Computed values

When Bi2MnAlO6 in R3 is calculated with GGA-PBEsol, the atomic volume is 11.6 Å³/atom. When zinc-blende SiGe is calculated with PET-OMAD-S (machine-learned potential), the atomic volume is 21.2 Å³/atom. When HfSTe in P3m1 is calculated with PBE+D3(BJ), the atomic volume is 25.1 Å³/atom. When SnCaTe2 in P4/mmm is calculated with GGA-PBEsol, the atomic volume is 31.4 Å³/atom. We ran rVV10 on CdPbO2 in P4mm and found that its atomic volume is 18.5 Å³/atom. When SrPd2BiP in I4mm is calculated with GGA-PBEsol, the atomic volume is 21.3 Å³/atom. When TaNbN2 in Pmm2 is calculated with GGA-PBE, the atomic volume is 10.9 Å³/atom. When HfN in P63/mmc is calculated with SevenNet-0 (machine-learned potential), the atomic volume is 11.7 Å³/atom. In the lab, HfN (Fm-3m) shows a volume of 11.53 Å³/atom (diffraction). We ran MACE-MPA-0 (machine-learned potential) on TiSc3N4 in Pm-3m and found that its atomic volume is 10.9 Å³/atom. When Li4Zn4As3P in P-43m is calculated with GGA-PBEsol, the atomic volume is 16.5 Å³/atom. We ran r²SCAN on ZnMgTe2 in P3m1 and found that its atomic volume is 31.1 Å³/atom. When Ta3MoO8 in Cm is calculated with GGA-PBE, the atomic volume is 13.4 Å³/atom. When TiHfZrSr3O9 in Amm2 is calculated with r²SCAN, the atomic volume is 13.4 Å³/atom. We ran PBE+D3(BJ) on InGa3Se4 in Cm and found that its atomic volume is 25.7 Å³/atom. We ran GGA-PBEsol on GaAlAs2 in P3m1 and found that its atomic volume is 22.7 Å³/atom. We ran non-SCC DFTB+LJ (tight binding) on diamond (carbon) and found that its atomic volume is 5.8 Å³/atom. When it is measured, the volume is 5.67 Å³/atom (283 K, diffraction). When Mg8SiGe3 in Pm-3m is calculated with GGA-PBE, the atomic volume is 21.8 Å³/atom. We ran GGA-PBE on hcp lutecium and found that its atomic volume is 29.2 Å³/atom. Experiment gives Lu (P63/mmc) a volume of 29.69 Å³/atom (diffraction). When Zn2SeTe in R3m is calculated with PET-OMat-S+D3(BJ) (machine-learned potential), the atomic volume is 25.4 Å³/atom. When HgCd2Zn3S6 in P1 is calculated with GGA-PBE, the atomic volume is 23.1 Å³/atom. When BiCdO2Br in P2_1/m is calculated with r2SCAN+D3(BJ)-ATM, the atomic volume is 19.9 Å³/atom. We ran MACE-MPA-0+D3(BJ) (machine-learned potential) on CdMnSe2 in R3m and found that its atomic volume is 26.9 Å³/atom. When GaAl2InO6 in Pm is calculated with GGA-PBEsol, the atomic volume is 10.2 Å³/atom. When TiSc2SiO7 in Cm is calculated with rigid-ion Morse (force field), the atomic volume is 12.5 Å³/atom.